{"formula": "CaTi2O4", "sg": "Cmcm", "xc": "PBE", "volume [Å³ per atom]": 10.9, "experiment": "volume = 10.87 Å³/atom (diffraction)"}
{"formula": "wurtzite beryllium oxide", "sg": "#186", "case": "-1.6% uniaxial strain along [0001]", "xc": "PBEsol+D3(BJ)", "volume [Å³ per atom]": 6.8, "experiment": "unstrained BeO (P63mc): volume = 6.90 Å³/atom (diffraction)"}
{"formula": "SnGeN2", "sg": "#122", "case": "at 8 GPa", "xc": "PBEsol", "volume [Å³ per atom]": 13.2}
{"formula": "TiVP2", "sg": "Imm2", "case": "+1.6% biaxial strain in the (010) plane", "xc": "PBE", "volume [Å³ per atom]": 14.7}
{"formula": "Si4C3Ge", "sg": "#160", "xc": "rev-vdW-DF2", "volume [Å³ per atom]": 13.5}
{"formula": "LaLuAl2O6", "sg": "#164", "xc": "PBE", "volume [Å³ per atom]": 12.5}
{"formula": "NaTl-type LiGa", "xc": "r2SCAN", "volume [Å³ per atom]": 15.0, "experiment": "volume = 14.54 Å³/atom (diffraction)"}
{"formula": "GeCo", "sg": "#221", "case": "no spin", "xc": "PBE", "volume [Å³ per atom]": 12.4}
{"formula": "Ca3SbN", "sg": "#221", "xc": "PBEsol", "volume [Å³ per atom]": 22.3, "experiment": "volume = 22.87 Å³/atom (diffraction)"}
{"formula": "lanthanum lutetium oxide", "sg": "#11", "xc": "PBE", "volume [Å³ per atom]": 14.6}
{"formula": "CoPd", "sg": "#156", "case": "+1.5% uniaxial strain along [1-100]", "xc": "PBEsol", "volume [Å³ per atom]": 12.8}
{"formula": "hcp Ru", "sg": "P63/mmc", "xc": "GFN1-xTB (tight binding)", "volume [Å³ per atom]": 14.1, "experiment": "volume = 13.55 Å³/atom (diffraction)"}